Calculated properties

According to GGA-PBEsol, orthorhombic YAgSSe in Cmm2 has an atomic volume of 22.2 Å³/atom.
According to r2SCAN+SOC, tetragonal W<sub>3</sub>TaSi<sub>8</sub> in P4/mmm has an atomic volume of 13.7 Å³/atom.
At the CHGNet 0.3.0 (machine-learned potential) level, orthorhombic MgZnSSe in Pmm2 shows an atomic volume of 23.4 Å³/atom.
At the r²SCAN level, tetragonal Zr<sub>2</sub>Si in I4/mcm (+1.6% biaxial strain in the (001) plane) shows an atomic volume of 19.8 Å³/atom. When unstrained Zr2Si (I4/mcm) is measured, the volume is 19.39 Å³/atom (diffraction).
According to GGA-PBEsol, orthorhombic In<sub>2</sub>Ga<sub>2</sub>AsSb<sub>3</sub> in Pmm2 (-2% biaxial strain in the (100) plane) has an atomic volume of 29.2 Å³/atom.
According to GGA-PBEsol, cubic BaIn<sub>2</sub>O<sub>4</sub> in Fd-3m (at 3 GPa) has an atomic volume of 15.6 Å³/atom. Experiment gives BaIn2O4 (P21/c) at ambient pressure a volume of 14.68 Å³/atom (diffraction).
At the GGA-PBEsol level, rhombohedral ZnHg<sub>3</sub>Te<sub>4</sub> in R3m shows an atomic volume of 32.8 Å³/atom.
According to SOGGA11, trigonal Ga<sub>2</sub>NP in P3m1 has an atomic volume of 15.6 Å³/atom.
According to vdW-DF2, SiO2 in I-4 has an atomic volume of 16.3 Å³/atom. As measured, SiO2 (P3221) has a volume of 12.55 Å³/atom (diffraction).
At the HSE12s level, Cu2In in C2/c shows an atomic volume of 15.4 Å³/atom.
At the HSE level, trigonal Al<sub>2</sub>TaC<sub>3</sub> in P-3m1 shows an atomic volume of 10.2 Å³/atom.
According to MACE-MPA-0 (machine-learned potential), Co4HfTaSi4 in Cmmm has an atomic volume of 13.0 Å³/atom.
According to r²SCAN, Ba2LaTaO6 in R-3 has an atomic volume of 16.2 Å³/atom.
According to MS-B86bl, cubic Ti<sub>3</sub>Si in Pm-3m has an atomic volume of 15.7 Å³/atom.
At the r²SCAN level, rhombohedral Ba<sub>3</sub>Be<sub>3</sub>As<sub>2</sub>PH<sub>3</sub> in R3 shows an atomic volume of 18.2 Å³/atom.
According to OFR2, tetragonal Sr<sub>2</sub>MgAg in P4mm has an atomic volume of 32.6 Å³/atom.